Calculated properties

Calculations on cinnabar (HgS) (under +4.5% shear between [1-100] and [11-20]) with GLLB-SC yield a calculated direct band gap of 2.847 eV. When unstrained HgS (P3221) is measured, the band gap is 2.27 eV (roughly, an optical gap, at an unstated temperature).
Calculations on BrCsF2 [P63/mmc] with BLYP yield a C13 of 11.40 GPa, a C33 of 21.93 GPa, a C44 of 1.08 GPa, a ν (Hill average) of 0.416, an isotropic aggregate V_P of 2.314 km/s and a speed of sound (shear waves, polycrystal) of 0.877 km/s.
Calculations on C14H12N2S4 [P-1] (at 2 GPa) with HSE06+D3(BJ) yield a calculated bandgap energy of 1.63 eV.
Calculations on C6H5FN2O2 [P21/c] with HSE06+D3 yield a calculated bandgap energy of 3.74 eV.
Calculations on As2Te5 [C2/m] (+2% (100) biaxial strain) with HSE06+D3(BJ) yield a calculated bandgap energy of 0.00 eV.
With hybrid DFT (HSE06), we obtain for ordered ScHf0.5Zr1.5Al3 [Imm2] (Imm2 chemical order, 67% hetero-pairs) (remark: doubtful: it includes the strain energy of another functional's geometry) an E_rel (reference: Imm2 ordering, 33% unlike pairs) of -8.092 meV/atom.
Calculations on hexagonal Gd2O3 [P-3m1] (+1.5% biaxial strain in the (10-10) plane, other dimensions held) with optB86b-vdW+U+SOC yield a maximum spin magnetic moment on a single atom of 6.802 Bohr magnetons and a max. abs. orbital moment on a single atom of 0.008 Bohr magnetons.
Calculations on In3Pd2Y [P6/mmm] with DFT (r2SCAN) yield a density of states within about 0.2 eV of the Fermi energy of 0.395 states/eV per atom.
Calculations on BeCd3S2Te2 [Pm] with MACE-MPA-0 (machine-learned potential) yield a minimum optical phonon frequency ω_min at the Γ point (imaginary modes negative) of 34.16 1/cm.
Calculations on LiLaRu2O6 [P4/mmm] with SCAN yield a density of states within about 0.2 eV of the Fermi energy of 0.639 states/eV per atom.
With MACE-MPA-0 (machine-learned potential), we obtain for ordered Ga0.2Al0.8Sb0.4As0.6 [I-4m2] (remark: without LO-TO splitting) a highest Γ-point phonon frequency of 334 1/cm.
Calculations on ordered Zn0.5Cd0.5SiAs2 [I-4] with DFT (r2SCAN) yield a conduction-band effective mass of 0.10 m0.
Calculations on ClOY [Pmmn] with MN15 yield a calculated bandgap energy of 7.89 eV.
Calculations on Sc3Pd2Al4 [P-6] with DFT (r2SCAN) yield a compression modulus of 106 GPa.
With hybrid DFT (HSE06), we obtain for AsCaCo2P [I4mm] a calculated bandgap energy of 0.00 eV.
With DFT-PBEsol, we obtain for Ag6AuSc4Zn [I4mm] an average volume per atom of 17.8 Å³/atom.